Computed values

We ran r2SCAN+U ΔSCF, scaled to measurement on Sr2Si5N8 in Pnma, No. 62 and found that its estimated lowest 4f→5d absorption energy of Ce³⁺ is 2.82 eV. We ran r2SCAN+U ΔSCF, scaled to measurement on Ba2SrH4Cl2 in I4/mmm, No. 139 and found that its estimated lowest 4f→5d absorption energy of Ce³⁺ is 2.16 eV. When Ba2LuHfHO5 in Pma2, No. 28 is calculated with r2SCAN+U ΔSCF, scaled to measurement (remark: in a strongly distorted host), the estimated lowest 4f→5d absorption energy of Ce³⁺ is 2.34 eV. We ran PBEsol ΔSCF, scaled to measurement on Rb4BaCaH8 in Pmna, No. 53 (remark: in a strongly distorted host) and found that its estimated lowest 4f→5d absorption energy of Ce³⁺ is 1.66 eV. When Rb2GdScO4 in Pbcm, No. 57 is calculated with PBEsol ΔSCF, scaled to measurement, the estimated lowest 4f→5d absorption energy of Ce³⁺ is 2.22 eV. We ran r2SCAN+U ΔSCF, scaled to measurement on strontium thioaluminate in I422, No. 97 and found that its estimated lowest 4f→5d absorption energy of Ce³⁺ is 3.28 eV. We ran PBEsol ΔSCF, scaled to measurement on Ba2LuH3O2 in Cccm, No. 66 and found that its estimated lowest 4f→5d absorption energy of Ce³⁺ is 2.20 eV. When Ba2HfO4 in I4/mmm, No. 139 is calculated with r2SCAN+U ΔSCF, scaled to measurement, the estimated lowest 4f→5d absorption energy of Ce³⁺ is 3.56 eV. We ran PBEsol ΔSCF, scaled to measurement on Ba3Si2O5Br4 in P42_12, No. 90 (site: Ba1) (remark: in a strongly distorted host) and found that its estimated lowest 4f→5d absorption energy of Ce³⁺ is 3.88 eV. When Ba2Si3O8 in P21 is calculated with r2SCAN+U ΔSCF, scaled to measurement, the estimated lowest 4f→5d absorption energy of Ce³⁺ is 3.92 eV. We ran PBEsol ΔSCF, scaled to measurement on Lu2SCl4 in Pnna, No. 52 and found that its estimated lowest 4f→5d absorption energy of Ce³⁺ is 3.46 eV. We ran PBEsol ΔSCF, scaled to measurement on Ba2CaSi2O5Br4 in P4212 (remark: in a strongly distorted host) and found that its estimated lowest 4f→5d absorption energy of Ce³⁺ is 3.64 eV.